Computed values

1. PbRuO3 in P21/m, #11: r2SCAN+D3(BJ) average volume per atom 13.1 Å^3/atom
2. LuFeSi in P4/nmm, #129: mBEEF (remark: doubtful: a missing or small moment may come from starting with too little spin, or none) enthalpy of formation -0.52 eV atom⁻¹
3. RbNaBi2Ti4O12 in Amm2, #38: HSE06 enthalpy of formation -2.53 eV atom⁻¹
4. Ti4CoCu8Al3 in P4/mmm, at 12 GPa: r2SCAN net spin moment 0.31 μB/atom
5. 10H-SiC in P3m1: PET-OMat-S (machine-learned potential) average volume per atom 10.5 Å^3/atom [experimental value: volume = 10.34 Å³/atom (diffraction)]
6. BaScAgTe3 in Cmcm, #63: PBEsol bulk modulus B 43 GPa
7. Y2CuGe6 in Amm2, #38, under uniaxial strain of +2% in the [010] direction: r2SCAN theoretical band gap 0.00 eV
8. TlYbS2 in P63/mmc, #194: PBEsol elastic constant C13 33.92 GPa, elastic constant C33 100.7 GPa, elastic constant C44 27.87 GPa, polycrystalline Poisson's ratio ν (Hill average) 0.269, polycrystalline P-wave velocity 3.497 km/s, aggregate shear-wave velocity V_S 1.967 km/s
9. KScIn2Br6 in R3, R3 order with 100% unlike pairs: DD-r2SCANH theoretical band gap 4.69 eV
10. NaLiZnTe2 in P3m1, #156: GLLB-SC harmonic mean of the directional hole effective masses 0.446 m0
11. K4OBr2 in I4/mmm, +1% uniaxial strain along [110]: r2SCAN electron band mass 0.42 m0
12. Sc5In3 in P4/mmm: PBEsol density of electronic states g(E) within roughly 0.2 eV on either side of the Fermi level 1.063 states/eV per atom
13. N-Nb2O5 in C2/m, #12: BEEF-vdW theoretical minimum direct band gap 2.352 eV [experimental value: Nb2O5 (orthorhombic, Pbam): band gap = 3.5 eV]
14. Zr3PtS6Se2 in P3m1, #156: r2SCAN+D3(BJ) electron band mass 0.61 m0
15. La4TiAsTe2 in P2/m: PBEsol density of electronic states g(E) within roughly 0.2 eV on either side of the Fermi level 0.970 states/eV per atom, spin polarisation near the Fermi level 24.60 %, largest on-site spin moment 1.865 μ_B
16. dolomite CaMgC2O6 in R-3, #148, under uniaxial strain of +0.8% in the [11-20] direction: r2SCAN average volume per atom 10.7 Å^3/atom [experimental value: unstrained CaMgC2O6 (R-3): volume = 10.65 Å³/atom (diffraction)]